Computed values

## tetraarsenic pentasulfide in P2_1/m, Al-on-As substitution (Al_As)
r²SCAN+rVV10, against HSE06's band edges results
defect acceptor level above the valence band edge: 2.21 eV
ionisation energy of the defect's deepest level with respect to the closer band edge: 0.32 eV

## NaCuO in I4/mmm, (001) slab
r²SCAN results
γ_surf: 0.45 J/m^2

## AgTa3O8 in Ibam, (011) surface
band alignment (HSE06, as a correction to r²SCAN) results
ΔE_c vs cubic SiC (HSE06): -0.09 eV
hole barrier height Φ_h from cubic-phase SiC (HSE06): 1.58 eV
minimum band offset relative to cubic SiC at the most stable surface (HSE06): -0.09 eV

## Ca3SnTe4 in P4/mmm, neutral Sn vacancy, Sn-rich
r²SCAN results
ΔE_f: 0.65 eV

## Ti2NbPd in P4/mmm, (110) slab, slab: large
RPBE results
DFT-RPBE adsorption energy E_ads of H: -1.00 eV
DFT-RPBE adsorption energy E_ads of N: -3.06 eV
RPBE adsorption energy of H relative to that of N: 2.062 eV

## Na2HfO3 in C2/m
r²SCAN results
ΔH_f: -2.85 eV/atom

## LiTi2Ir3 in P-3m1, (11-20) slab
the study of adsorption in HSE06 (starting from r²SCAN's structures) results
E_ads(H) from HSE06: -1.244 eV

## Er2AsBr2 in P-3m1
r²SCAN+rVV10 results
E_exf: 14.32 meV Å⁻²

## La4Sn5Si2 in P2/m, (10-1) slab
r²SCAN results
γ_surf: 0.60 J/m^2

## scheelite hafnium germanate, carriers: electrons
HSE results
HSE06 minimum same-k energy spacing from the lowest conduction band to the next near the conduction band minimum (up to 5 eV): 0.61 eV

## SnGe7Si16S48 in C2, (201) slab
r²SCAN results
remark: perhaps lowered by a distortion
γ_surf: 0.34 J/m^2

## scheelite SrWO4 in I41/a
r²SCANh results
ΔH_f: -2.87 eV/atom
measured: formation enthalpy = -393 kcal/mol (298 K)

## divanadium pentoxide in Pnma, Tc-on-vanadium substitution (Tc_V)
r²SCAN+rVV10, against HSE06's band edges results
donor level below the CBM: 1.00 eV
ionisation energy of the defect's deepest level with respect to the closer band edge: 1.63 eV

## body-centered cubic molybdenum, non-spin-polarized
r²SCAN results
calculated band gap E_g: 0.00 eV
measured: Mo (Im-3m): band gap = 0 eV (a metal, no gap)

## GdMnAl4 in Cmcm, (150) slab
r²SCAN results
electron work function: 3.91 eV

## Ba3Al2Ge3 in Pnma
r²SCAN results
net magnetization: 0.00 Bohr magnetons per atom